DFT results

Within PBEsol, cubic SrZrO3 (Pm-3m) (+3% biaxial strain in the (111) plane, other dimensions held) is found to have a calculated VBM–CBM gap of 2.99 eV.
Within PBE, TaW2 (No. 69) (uniaxial [010] strain of -0.75%) is found to have a calculated VBM–CBM gap of 0.00 eV.
Within LDA, Nb2O5 (diniobium pentoxide) (No. 59) (ε_biax = +2.25% in the (010) plane) is found to have a calculated VBM–CBM gap of 2.13 eV. In the lab, unstrained Nb2O5 (phase not stated) shows a band gap of 3.4 eV (approximate).
SnZrS4 (P-3m1) was studied in PBEsol, where its calculated VBM–CBM gap equals 0.91 eV.
MoTe4Br (No. 2) (at a pressure of 2 GPa) was studied in PBE0@PBE, where its calculated VBM–CBM gap equals 1.71 eV.
Within r²SCAN, CaSrNF (No. 160) ((0001) plane strained biaxially by +1%, remaining dimensions unchanged) is found to have a calculated VBM–CBM gap of 2.11 eV.
Ge3S2Se (No. 139) was studied in r²SCAN, where its calculated VBM–CBM gap equals 0.00 eV.
Within PBEsol, In2AsSb (P-4m2) (at 3 GPa) is found to have a calculated VBM–CBM gap of 0.00 eV. Experimentally, InAs0.50Sb0.50 (alloy, zinc blende, F-43m) has a band gap of 0.11 eV (film, 5 K, magneto-infrared transmission).
Within r²SCAN, Sr2ZrTiO6 (No. 87) is found to have a calculated VBM–CBM gap of 3.14 eV.
Within WC, α-lithium metagallate (uniaxial [11-20] strain of +1.2%) is found to have a calculated VBM–CBM gap of 3.87 eV. Measurements on unstrained LiGaO2 (Pna21) find a band gap of 5.6 eV (powder, optical band gap).
Within PBE, HfTi2Nb3N6 (No. 12) (uniaxial [001] strain of -1%) is found to have a calculated VBM–CBM gap of 0.00 eV.
Sn4Ge9Si3 (Cm) (-3% biaxial strain in the (100) plane) was studied in HSE06, where its calculated VBM–CBM gap equals 0.29 eV.